Simulation summary

At the SevenNet-l3i5 (machine-learned potential) level, ordered SnSe₁.₂₅S₀.₇₅ (space group Cm) shows a volume of 27 Å³ per atom.

According to SevenNet-l3i5 (machine-learned potential), Co₂Ni₂CuPd₃ (space group Pmm2) has a volume of 13 Å³ per atom.

According to SCC-DFTB (tight binding), Ag (elemental silver) (space group R3̄m) has a volume of 19 Å³ per atom. As measured, Ag (Fm-3m) has a volume of 17.05 Å³/atom (293 K, diffraction).

According to PBEsol, ordered In₀.₅Ga₀.₅As (space group P3m1) has a volume of 25 Å³ per atom.

According to PBEsol, Ni₂AuSn (space group Fm3̄m) has a volume of 14 Å³ per atom.

According to MACE-MPA-0+D3(BJ) (machine-learned potential), In2Ga3As5 (space group Cm) has a volume of 25 Å³ per atom.

According to PBE, Sr₃CrN₃ (space group P6₃/m) has a volume of 20 Å³ per atom.

At the PBEsol level, ordered Zn₀.₅Cd₀.₅Se (space group R3m) shows a volume of 25 Å³ per atom.

According to rev-vdW-DF2, molybdic oxide-II (space group P2₁/m) has a volume of 13 Å³ per atom. When MoO3 (Pnma) is measured, the volume is 12.69 Å³/atom (diffraction).

According to PET-OMat-S (machine-learned potential), RbTlTe (space group Pnma) has a volume of 45 Å³ per atom.

At the MACE-MPA-0+D3(BJ) (machine-learned potential) level, Al3SbP2 (space group Cc) shows a volume of 23 Å³ per atom.

At the r²SCAN level, LuGaO₃ (space group R3c) shows a volume of 11 Å³ per atom.

According to LDA, SnO (stannous oxide) (space group Pmn2₁) (remark: doubtful: it relaxed to a cell whose proportions differ from the given one's by over 8%) has a volume of 17 Å³ per atom. Measurements on SnO (P4/nmm) find a volume of 18.13 Å³/atom (296 K, diffraction).

At the r²SCAN level, CaAg (space group Cmcm) shows a volume of 27 Å³ per atom. Experimentally, it has a volume of 27.22 Å³/atom (diffraction).

According to LDA, NaN₃ (sodium azide) (space group C2/m) has a volume of 13 Å³ per atom.

At the PBEsol level, Na3AsS4 (space group P-421c) shows a volume of 21 Å³ per atom.